| Compound | Space group | System | experimental value | Method | Remark | Result |
|---|---|---|---|---|---|---|
| CdGdPtGe$_{2}$ | I$\bar{4}$m2 | - | - | PBEsol | - | formation energy -0.61 eV/atom |
| LiCdAs | P6$_{3}$mc | - | - | PBEsol | - | shear modulus (Hill average) 24.10 GPa; Young's modulus (Hill average) 62.15 GPa; elastic constant C11 92.29 GPa; elastic constant C12 43.58 GPa; elastic constant C13 24.92 GPa; elastic constant C33 77.35 GPa |
| gallium niobate (GaNbO$_{4}$) | I$\bar{4}$m2 | - | - | SCAN+rVV10 | - | formation energy -2.58 eV/atom |
| Mg3ZnSeTe3 | Pm | - | - | BEEF-vdW | - | hole mass (harmonic mean over directions) 0.392 m_e |
| Hf$_{3}$CO$_{2}$ | Immm | - | - | MACE-MPA-0 (machine-learned potential) | doubtful: the cell is unstable against strain in DFT | shear modulus (Hill average) 55.89 GPa; Young's modulus (Hill average) 153.5 GPa; Poisson's ratio (Hill average) 0.373; longitudinal speed of sound in a polycrystal 4.605 km/s; transverse speed of sound in a polycrystal 2.071 km/s; elastic Debye temperature 301.2 K |
| RbLa2TlSe4 | P-6m2 | on the lattice of RbY2TlSe4 | - | revPBE0 | - | theoretical smallest direct gap 3.497 eV |
| phase III potassium nitrate | - | - | - | r2SCAN | doubtful | hole mass (harmonic mean over directions) 3.476 m_e |
| TaMo$_{6}$ | R$\bar{3}$m | -1% biaxial strain in the (0001) plane | - | HSE06 | - | theoretical band gap 0.00 eV |
| SrRuHgH6 | R3m | - | - | PBE0 | - | theoretical smallest direct gap 4.012 eV; shear modulus (Hill average) 19.74 GPa; Young's modulus (Hill average) 51.32 GPa; elastic constant C11 104.7 GPa; elastic constant C12 37.43 GPa; elastic constant C13 21.38 GPa |
| BeZn$_{2}$S$_{3}$ | P3m1 | at 1 GPa | - | PBEsol | without LO-TO splitting | highest zone-center phonon frequency 593 cm-1 |
| Hf$_{3}$TiBi$_{2}$P$_{2}$ | P3m1 | - | - | SG4 | - | volume 20.0 Å³/atom |
| FeCo2PdN | P4/mmm | +2.25% shear strain between [110] and [001] | - | SCAN | - | theoretical band gap 0.00 eV |
| HfWSe2Te2 | P3m1 | - | - | SCAN | doubtful: it includes the strain energy of another functional's geometry | formation energy -0.56 eV/atom |
| Be3Zn2S3Se2 | R3m | - | - | r2SCAN | - | density 3.874 g/cm³; mean distance to the nearest neighbour 2.209 Å; lattice constant a 3.668 Å; lattice constant c 45.47 Å; mean distance from the Be site to its 4 nearest neighbours 2.203 Å |
| WTiSi$_{2}$ | P4mm | - | - | r2SCAN | - | resistivity from phonons at 300 K (in the basal plane) 12.07 μΩ cm; resistivity from phonons at 300 K (along c) 30.27 μΩ cm; electron-phonon coupling constant λ 0.403; electrons' mean free path at 300 K 7.851 nm |
| SbGa3Se4TeS | Cm | - | - | AK13 | - | mean electron effective mass 0.52 m_e |
| ordered MgTe$_{0.25}$Se$_{0.75}$ | Pm$\bar{3}$m | -1% biaxial strain in the (111) plane | - | PBEsol | without LO-TO splitting | highest zone-center phonon frequency 284 cm-1 |
| HgBiOS | C2 | - | - | MACE-MPA-0 (machine-learned potential) | - | lowest optical phonon at the zone centre (negative if imaginary) 15.35 cm⁻¹ |
| In$_{2}$GaAs$_{2}$Sb | P3m1 | +1.6% uniaxial strain along [0001] | - | PBEsol | - | density of states within about 0.2 eV of the Fermi level 0.077 states/eV per atom; energy relative to the unstrained cell 2.033 meV/atom; uniaxial stress, positive in tension 1.415 GPa |
| Ti4In3 | P6/mmm | - | - | HSE06 | - | density of states within about 0.2 eV of the Fermi level 0.363 states/eV per atom; shear modulus (Hill average) 77.36 GPa; Young's modulus (Hill average) 187.5 GPa; elastic constant C11 212.1 GPa; elastic constant C12 54.73 GPa; elastic constant C13 58.20 GPa |
| SrCu$_{2}$S$_{2}$ | I4/mmm | - | - | r²SCAN+D4 | doubtful: it includes the strain energy of another functional's geometry | formation energy -1.10 eV/atom |
| α′-Ag$_{3}$In | - | +1% uniaxial strain along [111], other dimensions held | - | PET-OMAD-S (machine-learned potential) | - | energy relative to the unstrained cell 0.720 meV/atom; uniaxial stress, positive in tension 1.358 GPa |
| lithium orthoniobate (Li$_{3}$NbO$_{4}$) | I4/mmm | at 3 GPa | Li3NbO4 (C2/m) at ambient pressure: volume 9.48 Å³/atom (300 K, diffraction) | PBEsol | - | volume 8.6 Å³/atom |
| GeC | P42/mnm | - | - | HSE06 | - | theoretical smallest direct gap 3.216 eV |
| CaMg$_{2}$CdO$_{4}$ | Cmmm | +3% biaxial strain in the (001) plane | - | PBEsol | - | energy relative to the unstrained cell 16.96 meV/atom; mean in-plane stress, positive in tension 7.539 GPa |
| Ta$_{3}$Cu$_{2}$ | I4/mmm | - | - | r2SCAN | - | volume 15.6 Å³/atom |
| tetragonal BaTiO3 | P4mm | - | formation enthalpy -394.8 kcal/mol | r²SCAN+D3(BJ) | - | formation energy -3.46 eV/atom |
| K$_{2}$HfTeO$_{6}$ | Fm$\bar{3}$m | +2.4% uniaxial strain along [001] | - | SevenNet-l3i5 (machine-learned potential) | - | volume 13.4 Å³/atom |
| Mo$_{2}$SnS$_{6}$ | P$\bar{3}$m1 | - | - | r²SCAN+rVV10 | - | formation energy -0.63 eV/atom |
| Ba$_{2}$HfTaO$_{6}$ | Fm$\bar{3}$m | - | - | TPSS | - | density of states within about 0.2 eV of the Fermi level 0.202 states/eV per atom |
| orthorhombic strontium plumbate | - | - | - | r2SCAN | doubtful | static dielectric constant 21.3 |
| Ti$_{3}$Mo$_{4}$ | R3m | - | - | PBEsol | - | bulk modulus 198 GPa |